First-principles data

According to r2SCAN, TiVO4 (titanium vanadium oxide) (space group I-4m2, #119) (F222 starting geometry) (remark: doubtful: it includes the strain energy of another functional's geometry) has an energy per atom referenced to the I-4m2 structure of 0.01 meV/atom.
At the PBE+D3(BJ) level, magnesium silicon nitride (space group P-6m2, #187) shows a density ρ of 2.589 g cm⁻³, an avg. NN distance r_NN of 1.859 Å, a cell length a of 3.219 Å, a c lattice constant of 5.747 Å and a mean distance d_avg of the 3 nearest atoms from the Mg site of 1.859 Å. In experiments on MgSiN2 (Pna21), the density is 3140 kg/m³ (ceramic, 300 K).
At the PET-OMat-S (machine-learned potential) level, Ta3Mo3C4 (space group P3m1) shows a minimum optical phonon frequency ω_min at the Γ point (imaginary modes negative) of 15.41 1/cm.
According to PET-OMat-S (machine-learned potential), K4Na4SiGe3As8 (space group C2, #5) ((001) biaxial strain, ε_∥ = -3.6%, ε_⊥ = 0) has a ΔE vs. the undeformed cell of 12.52 meV/atom and a mean biaxial stress (tension positive) of -2.104 GPa.
According to PBEsol, the Nb-W compound NbW (space group Pm-3m, #221) (remark: without LO-TO splitting) has a highest-frequency Γ mode without LO–TO splitting of 236 1/cm.
At the WC level, LaYAl2O6 (lanthanum yttrium aluminum oxide) (space group Imm2, #44) shows an effective mass of electrons of 0.77 mₑ.
According to optB88-vdW, 1T-platinum(IV) selenide (biaxially strained by -0.75% in the (0001) plane) (remark: doubtful: it relaxed to a cell whose proportions differ from the given one's by over 8%) has a density of states N(E) averaged over approximately E_F ± 0.2 eV of 0.157 states/eV per atom, a ΔE vs. the undeformed cell of 1.106 meV/atom and a mean biaxial stress (tension positive) of -1.154 GPa.
According to PBE, the Nd-Mn-Os compound Nd22MnOs7 (space group Fm-3m, #225) has a cell length a of 14.81 Å.
At the PBE0@PBE level, SiGe (space group Cm, #8) shows a calculated electronic band gap of 1.62 eV. In experiments on Si0.5Ge0.5 (alloy, amorphous), the optical gap is 1.45 eV (film, hydrogenated a-Si,Ge:H, about 50 at.% Ge, glow discharge, Tauc plot).
At the r2SCAN level, Ti4Mo2CN (space group P-3m1, #164) shows a density of states N(E) averaged over approximately E_F ± 0.2 eV of 0.828 states/eV per atom.
According to PBE, Mg6CdZnO8 (magnesium cadmium zinc oxide) (space group P4/mmm, #123) (biaxially strained by -0.75% in the (001) plane) has a lattice strain Δd/d_0 of the (001) planes of 0.630 %.
At the PBE level, Sr2MgReSe6 (space group Fm-3m) shows a cell volume per atom of 26.0 A^3/atom.
At the r2SCAN level, the W-Ta compound W2Ta3 (space group Fmmm, #69) shows a density of states N(E) averaged over approximately E_F ± 0.2 eV of 0.843 states/eV per atom.
At the PBE level, L11 CoPt (AFM stacking of FM (0001) layers) shows a cell volume per atom of 13.6 A^3/atom. As measured, CoPt (P4/mmm) has a volume of 13.34 Å³/atom (diffraction).
According to rev-vdW-DF2, V2WMo2C5 (vanadium tungsten molybdenum carbide) (space group R-3m, #166) has a density of states N(E) averaged over approximately E_F ± 0.2 eV of 0.510 states/eV per atom.
At the PBEsol level, Y2CH2 (space group I-4m2, #119) (remark: doubtful: the cell is unstable against strain in DFT) shows an elastic tensor component C11 of 84.49 GPa, an elastic tensor component C12 of 20.49 GPa, an elastic tensor component C13 of 35.47 GPa, an elastic tensor component C33 of 96.08 GPa and an elastic tensor component C44 of -32.65 GPa.